| formula | symmetry | experiment | theory | remark | speed of sound for longitudinal waves [km/s] | transverse sound velocity [km/s] | Debye temperature T_D [K] |
|---|---|---|---|---|---|---|---|
| Ga4Mn | Im-3m, no. 229 | Debye temperature = 389 K (cubic PtHg4 type, calorimetric, relaxation calorimetry) | DFT (LDA) | - | 5.60 | 3.33 | 434 |
| chalcopyrite AgGaS2 | I-42d | Debye temperature = 255 K | RPBE | - | 4.26 | 2.18 | 253 |
| PdIn | Pm-3m | - | MS2 | - | 4.15 | 1.79 | 229 |
| CdSiP2 chalcopyrite | - | Debye temperature = 282 K (chalcopyrite) | vdW-DF2 | - | 5.52 | 3.18 | 365 |
| MAX-phase Ti2GeC | - | Debye temperature = 728 K (211 MAX phase, from elastic constants) | OFR2 | - | 7.48 | 4.46 | 622 |
| rock-salt ZrC | - | longitudinal speed of sound = 8.24 km/s (298 K), Debye temperature = 690 K (NaCl type, from elastic constants) | DFT-PBEsol | - | 8.30 | 5.03 | 708 |
| full-Heusler SnHfNi2 | - | Debye temperature = 280 K (Heusler) | r2SCAN+rVV10 | - | 4.69 | 2.26 | 302 |
| epsilon-FeSi | P213 | Debye temperature = 494 K (ε, powder, 300 to 850 K, from temperature dependence of Mössbauer absorption area, Mössbauer f-factor) | revPBE | - | 7.94 | 4.70 | 694 |
| B1 NaBr | - | longitudinal speed of sound = 3.33 km/s (NaCl structure, polycrystal, derived from elastic constants and density, VRH average), transverse speed of sound = 1.912 km/s (NaCl structure, polycrystal, derived from elastic constants and density, VRH average), Debye temperature = 225 K (rocksalt, calorimetric, low-temperature limit) | DFT-PBE | - | 3.33 | 1.91 | 208 |
| magnetite (Fe3O4) | - | longitudinal speed of sound = 7.38 km/s (magnetite), transverse speed of sound = 3407 m/s, or 3.407 km/s (magnetite, inverse spinel, single crystal, isotropic aggregate average from single-crystal constants, GHz ultrasonic interferometry), Debye temperature = 633 K (magnetite, from elastic constants) | PBE+D3 | D3 may have made this false | 6.83 | 3.20 | 492 |
| L12 AuCu3 | - | Debye temperature = 285 K (calorimetric, ordered) | optB88-vdW | - | 4.06 | 1.88 | 261 |
| Al20Ti2La | Fd-3m, no. 227 | - | rev-vdW-DF2 | - | 7.17 | 4.36 | 554 |
| Ni13Nd3B2 | P6/mmm, no. 191 | Debye temperature = 285.9 K (from data over 0.3-300 K) | DFT-r2SCAN | - | 5.48 | 2.94 | 415 |
| In3Ru | P42/mnm, no. 136 | Debye temperature = 258 K (single crystal, calorimetric, specific heat) | vdW-DF-cx | - | 4.45 | 2.51 | 294 |
| AlB2-type MnB2 | - | Debye temperature = 630 K (calorimetric, low-temperature heat capacity) | revPBE | - | 8.95 | 5.45 | 892 |
| NiYSi3 | Cmmm, no. 65 | Debye temperature = 466 K (orthorhombic Cmmm, single crystal, calorimetric, thermal relaxation calorimetry) | DFT-PBEsol | - | 7.25 | 4.37 | 571 |
| CuBiOSe | P4/nmm, no. 129 | longitudinal speed of sound = 3290 m/s, transverse speed of sound = 1.9 km/s (polycrystal, 295 K, ultrasonic pulse-echo), Debye temperature = 243 K (polycrystal, from elastic constants, from ultrasonic speeds of sound) | AM05 | - | 3.80 | 1.96 | 252 |
| AuYGe | P63mc, no. 186 | Debye temperature = 289 K (calorimetric, T^3 term of the low-temperature specific heat) | vdW-DF2 | - | 3.53 | 1.81 | 210 |
| pyrite-type PtAs2 | - | Debye temperature = 325 K (approximate) | DFT-PBEsol | - | 5.10 | 2.93 | 369 |
| pyrochlore Zr2Nd2O7 | - | Debye temperature = 514 K (pyrochlore, powder, calorimetric, heat capacity) | vdW-DF3-opt2 | - | 6.77 | 3.78 | 522 |
| fcc Al | - | longitudinal speed of sound = 6.26 km/s (293 K, isotropic solid), transverse speed of sound = 3.04 km/s (298 K), Debye temperature = 428 K (fcc) | DFT-PBE | - | 6.60 | 3.32 | 435 |
| CrB-type NiZr | - | Debye temperature = 270 K (CrB type) | AM05 | - | 5.09 | 2.21 | 287 |
| In4Se3 | Pnnm, no. 58 | longitudinal speed of sound = 3.15 km/s (polycrystal, ultrasonic measurement), transverse speed of sound = 1.81 km/s (polycrystal, ultrasonic measurement), Debye temperature = 198 K (from elastic constants, ultrasonic pulse-echo) | PBE+D3 | - | 3.08 | 1.71 | 186 |
| CaF2 | Fm-3m | longitudinal speed of sound = 6.696 km/s (273.1 K, Hill average of single-crystal constants), transverse speed of sound = 3.62 km/s (fluorite), Debye temperature = 508 K (calorimetric, low-temperature heat capacity) | r2SCAN+D3 | - | 6.84 | 3.73 | 520 |